DFT results

| crystal | space group | system | experimental value | theory | result |
|---|---|---|---|---|---|
| ZnSnSbP | I212121 | at 300 K | - | r²SCAN+rVV10 | lattice heat conductivity 13 W/(m K); isotopically pure lattice thermal conductivity 13 W/(m K); lattice thermal conductivity at a grain size of 100 nm 5.3 W/(m K); phonon thermal diffusivity 8.7 mm²/s; isochoric volumetric heat capacity 1.46 MJ/(m³ K); anharmonic linewidth/frequency (heat-capacity-weighted, %) 0.69 |
| lithium tungstate(IV) | - | temp. 300 K | - | r²SCAN | lattice heat conductivity 4.2 W/(m K); isotopically pure lattice thermal conductivity 4.3 W/(m K); lattice thermal conductivity at a grain size of 100 nm 3.3 W/(m K); phonon thermal diffusivity 1.4 mm²/s; isochoric volumetric heat capacity 2.96 MJ/(m³ K); anharmonic linewidth/frequency (heat-capacity-weighted, %) 3.7 |
| lanthanum yttrium sulfide (La3YS6) | R-3 | temp. 300 K | - | r²SCAN+rVV10 | lattice heat conductivity 3.7 W/(m K); isotopically pure lattice thermal conductivity 3.7 W/(m K); lattice thermal conductivity at a grain size of 100 nm 2.1 W/(m K); phonon thermal diffusivity 2.7 mm²/s; isochoric volumetric heat capacity 1.34 MJ/(m³ K); anharmonic linewidth/frequency (heat-capacity-weighted, %) 1.4 |
| YTiSi2O7 | C2 | temp. 300 K | - | r²SCAN+U | κph ∥ a 8.2 W/(m K); κL along b 5.8 W/(m K); c-axis lattice thermal conductivity 7.4 W/(m K) |
| silver scandium aluminum oxide (Ag2ScAlO4) | P-3m1 | temp. 300 K | - | r²SCAN | lattice heat conductivity 20 W/(m K); isotopically pure lattice thermal conductivity 20 W/(m K); lattice thermal conductivity at a grain size of 100 nm 13 W/(m K); phonon thermal diffusivity 7.5 mm²/s; isochoric volumetric heat capacity 2.60 MJ/(m³ K); anharmonic linewidth/frequency (heat-capacity-weighted, %) 1.6 |
| cadmium oxide | P63mc | temp. 300 K | - | r²SCAN | κph ∥ a 10 W/(m K); κL along b 10 W/(m K); c-axis lattice thermal conductivity 9.4 W/(m K) |
| manganese phosphorus triselenide | C2/m | temp. 300 K | MnPSe3 (R-3): thermal conductivity 7 W/(m K) (single crystal, in the basal plane, 295 K, steady-state heater and two thermocouples) | r²SCAN+rVV10 | κph ∥ a 4.8 W/(m K); κL along b 4.5 W/(m K); c-axis lattice thermal conductivity 1.6 W/(m K) |
| strontium palladium tungsten oxide (SrPdWO6) | P312 | temp. 300 K | - | r²SCAN | κph ∥ a 5.4 W/(m K); κL along b 5.4 W/(m K); c-axis lattice thermal conductivity 3.0 W/(m K) |